Simulation summary

Q: What does r2SCAN give for the hexagonal BaPd (10-12) surface [#194]?
A: The WF is 2.35 eV.

Task: estimate the r2SCAN result for Ni3Be2Zn [P4/mmm].
Answer: formation energy per atom -0.39 eV atom⁻¹

Task: estimate the r2SCAN, harmonic result for PdIBr [P42/n].
Answer: r2SCAN wavenumber of the lowest Γ-point optical phonon (negative when imaginary) -1 cm-1, r2SCAN wavenumber of the highest optical mode at Γ excluding the non-analytical term 238 cm-1, minimum r2SCAN phonon frequency at cell-doubling zone-boundary points (negative if imaginary) -12 cm-1, r2SCAN imaginary soft-mode frequency (most negative value, 0 if none) -12 cm-1 and max. phonon freq. (r2SCAN) 240 cm-1

Q: What does r2SCAN+rVV10 give for tetragonal MgAl2GeAs4 [#82]?
A: The atomic volume is 23.5 A^3/atom.

Q: What does r2SCAN+rVV10 give for the monoclinic K5InSe4 (012) surface [#11]?
A: The surface energy is 0.33 J m-2.

Q: What does r2SCAN give for hexagonal YNiSb [#186]?
A: The magnetic moment per atom is 0.00 μB/atom.

Task: estimate the strained cells' levels (r2SCAN, without spin-orbit coupling) result for hexagonal LaP [#194] (temperature: 900, bands: hse06, carriers: electrons, doping: 19).
Answer: electron deformation potential 4.8 eV

Q: What does r2SCAN+rVV10 give for monoclinic GeSiSe3 [#12]?
A: The magnetic moment per atom is 0.00 μB/atom.

In the lab, InGa4N5 (alloy, P63mc) shows a band gap of 2.66 eV (film, 45 nm, band-edge photoluminescence peak).
Q: What does HSE06 give for InGa4N5 [P21]?
A: The calculated bandgap is 2.55 eV.

Task: estimate the r2SCAN result for tetragonal ZnAl [#109].
Answer: ⟨ε_2^inter⟩ (λ = 800–2500 nm) 52.8, mean absorption cross section per unit volume of a small sphere in water at wavelengths from 700 to 1350 nm 2.3 μm² per μm³ and mean absorption cross section per unit volume of a small sphere in water at wavelengths from 400 to 700 nm 5.0 μm² per μm³

Q: What does phonons alone in PBEsol, at 300 K, with spin-orbit coupling give for orthorhombic LuNi2CuZn2 [#65]?
A: The resistivity due to phonon scattering at 300 K, calculated with spin-orbit interaction is 10.03 uOhm cm and the electron mean free path at 300 K including spin-orbit coupling is 11.1 nm.

Q: What does r2SCAN give for orthorhombic Li4NiN2 [#25] (remark: the magnetic order is undecided)?
A: The magnetic moment per atom is 0.10 μB/atom.

Q: What does r2SCAN+rVV10, from the optical spectrum give for orthorhombic Na3SnBi2 [#63]?
A: The Drude plasma frequency is 7.12 eV.

Task: estimate the r2SCAN, of the electrons alone, at long wavelengths result for Pb3SnGe4Te8 [Cm].
Answer: optical anisotropy Δn 0.252 and refr. index 5.717

Task: estimate the r2SCAN+rVV10 result for the orthorhombic Ba3Ge (010) surface [#63].
Answer: surface energy 0.41 J m-2

Task: estimate the r2SCAN+rVV10 result for orthorhombic Sr7LaSi16 [#65].
Answer: theoretical density 3.69 g/cm^3, energy above the lowest-energy combination of other phases 59 meV atom⁻¹, atomisation energy per atom 4.38 eV atom⁻¹ and DOS at the Fermi level 0.43 per eV per atom